Simulation summary

Formula; Space group; Case; Method; Remark; Result; experiment
Y4SnWS2; P2/m; -; r2SCAN meta-GGA; -; "N(E) within ~0.2 eV of EF 0.581 states/eV per atom; G_Hill 34.49 GPa; Hill-averaged Young's modulus 90.39 GPa; Poisson's ratio (Voigt–Reuss–Hill average) 0.310; longitudinal wave speed cL in a polycrystal 4.463 km/s; transverse acoustic velocity vT in polycrystalline form 2.340 km/s"; -
Mg3Ni2PdGa3; P-6; -1% axial strain in the [11-20] direction; optPBE-vdW; doubtful: it relaxed to a cell whose proportions differ from the given one's by over 8%; "N(E) within ~0.2 eV of EF 0.441 states/eV per atom; E_strained − E_unstrained 0.307 meV per atom; axial stress under uniaxial loading (tensile positive) -0.561 GPa"; -
Pb3MgO; Pm-3m; -; r2SCAN+rVV10; doubtful; N(E) within ~0.2 eV of EF 0.357 states/eV per atom; -
YFe2Sn2; I4/mmm; -; r2SCAN+SOC; -; "N(E) within ~0.2 eV of EF 0.404 states/eV per atom; largest local magnetic moment (spin contribution) 2.915 Bohr magnetons; largest magnitude of the atomic orbital moment μL 0.072 Bohr magnetons"; -
TaMo2BC; Pmc21; -; MN15-L; -; N(E) within ~0.2 eV of EF 0.492 states/eV per atom; -
Ti3Co2Au3; P-62m; -; SCAN; -; N(E) within ~0.2 eV of EF 0.689 states/eV per atom; -
NdAuIn3; I4mm; fixed NdCuIn3 cell; PBEsol+U; -; "N(E) within ~0.2 eV of EF 0.300 states/eV per atom; spin polarization near the Fermi level 2.53 %; largest local magnetic moment (spin contribution) 3.080 Bohr magnetons"; -
1T-TaS2; P-3m1; -2% axial strain in the [11-20] direction; HSE06+D3(BJ); -; "N(E) within ~0.2 eV of EF 0.383 states/eV per atom; Fermi-surface average of vF 6.824 10⁵ m/s"; -
Cr4CoRh; F-43m; -; PBEsol+SOC; -; N(E) within ~0.2 eV of EF 0.871 states/eV per atom; -
Ba2TaO4; I4/mmm; -; HSE06 hybrid DFT; -; N(E) within ~0.2 eV of EF 0.255 states/eV per atom; -
V8Au; I4/mmm; -; optB88-vdW; -; N(E) within ~0.2 eV of EF 1.027 states/eV per atom; -
EuNiSn3; I4mm; -; BEEF-vdW; -; "N(E) within ~0.2 eV of EF 0.416 states/eV per atom; spin polarization near the Fermi level 18.59 %; largest local magnetic moment (spin contribution) 6.614 Bohr magnetons"; -
Hf3Au5; P4/mmm; -; GGA-PBEsol; -; N(E) within ~0.2 eV of EF 0.535 states/eV per atom; -
Nb3CoNi2Si3; P3m1; ε_biax = +1% in the (0001) plane, all other strains zero; r2SCAN meta-GGA; doubtful: the average over energy may be far from the value at the Fermi level itself, and can even change the other way; N(E) within ~0.2 eV of EF 0.485 states/eV per atom; -
CoPd3; P4/nmm; fixed CoNi3 cell; optB88-vdW; -; "N(E) within ~0.2 eV of EF 1.202 states/eV per atom; spin polarization near the Fermi level -0.16 %; largest local magnetic moment (spin contribution) 1.353 Bohr magnetons"; unstrained CoPd3 (alloy, Fm-3m): ordered moment = 2 μB (for Co, neutron diffuse scattering)
La4RuAg2; C2/m; at 6 GPa; DFT-LDA; -; N(E) within ~0.2 eV of EF 0.794 states/eV per atom; -